DFT results

[DFT-PBE] LuScAl2O6 (Pmc2_1, orthorhombic): formation energy = -3.23 eV/atom
[DFT-r2SCAN] UCu2P2 (P-3m1, trigonal): volume = 16.9 Å³/atom
[DFT-r2SCAN] LaFe2Ni3 (P6/mmm): formation energy = -0.13 eV/atom
[HSEsol] AgI (silver monoiodide) (Cm, monoclinic): calculated least direct gap = 1.38 eV, density = 5.84 g/cm³, energy above competing phases = 28 meV/atom; vs experiment: AgI (P63mc): band gap 2.8 eV; AgI (iodyrite, P63mc): density 5.7 g/cm³ (calculated from X-ray cell)
[DD-r²SCANH with spin-orbit coupling] Li5Te2Br (P3m1, trigonal): calculated band gap = 3.94 eV
[the Bethe-Salpeter equation (on r²SCAN's bands, from HSE06's gap)] NaBeF3 (P213), gap: HSE06: photon energy of the first bright exciton (counted from HSE06's gap) = 7.31 eV
[r²SCAN+rVV10] AlCl2F (Immm): formation energy = -2.52 eV/atom
[DFT-r2SCAN] NdAgAs2 (P4/nmm) (remark: 4f moments left out): net magnetic moment = 0.00 μB/atom
[DFT-r2SCAN] SrMg2FeH8 (P-3m1, trigonal), no spin: bulk modulus = 58 GPa
[DFT-r2SCAN] Ba2YGaPo5 (Cmc2_1, orthorhombic): density = 7.03 g/cm³, cohesive energy = 3.73 eV/atom
[DFT-r2SCAN] Pm2O3 (promethia) (C2/m, monoclinic): volume = 15.3 Å³/atom
[r²SCAN+rVV10] PbBi2O4 (I4/mmm, tetragonal): density = 9.19 g/cm³, cohesive energy = 3.94 eV/atom
[DFT-r2SCAN] Ca2Ir2Ge (C2/c): net magnetic moment = 0.00 μB/atom
[DFT-r2SCAN] Nb7Si2O11 (P-3m1): centre of the filled O p states = -7.36 eV
[DFT-PBE] Gd2Be2O5 (Cc, monoclinic): largest atomic moment = 6.81 μB, magnetisation = 0.00 T, lead of parallel spins over the best other order = -4 meV per magnetic atom
[DFT-PBE] CaLa4As2Te (I4/mcm): calculated band gap = 0.00 eV
[DFT-r2SCAN] CsAgBi2O4 (C2/m, monoclinic): calculated band gap = 2.29 eV
[r²SCAN+U] LiV2O4 (Cm): volume = 10.0 Å³/atom; vs experiment: LiV2O4 (Fd-3m): volume 10.00 Å³/atom (295 K, diffraction)
[r²SCAN+U+rVV10] rokühnite (FeCl2·2H2O): calculated band gap = 3.37 eV
[DFT-HSE06] Sr2TiMoO6 (Fm-3m): largest atomic moment = 0.94 μB, magnetisation = 0.00 T, lead of parallel spins over the best other order = -111 meV per magnetic atom
[DFT-r2SCAN] Hf3Zr2Pb2C4 (R-3m): net magnetic moment = 0.00 μB/atom
[DFT-PBE] Ti3Co5B2 (P4/mbm, tetragonal): volume = 10.9 Å³/atom; vs experiment: volume 10.95 Å³/atom (diffraction)
[DFT-r2SCAN] B-gadolinium sesquioxide: shear modulus = 62 GPa, Young's modulus = 162 GPa; vs experiment: shear modulus 58 GPa (monoclinic, polycrystal, 293 K, zero porosity, read from graph), Young's modulus 150.3 GPa (polycrystal, room-temperature moduli extrapolated linearly to zero porosity)
[r²SCAN+D3 with independent particles and HSE06's gap, at long wavelengths] NaSb4F13 (P1, triclinic), gap: HSE06, wavelength: 589, thickness: 500: long-wave refractive index by independent particles = 1.65, long-wave birefringence by independent particles = 0.067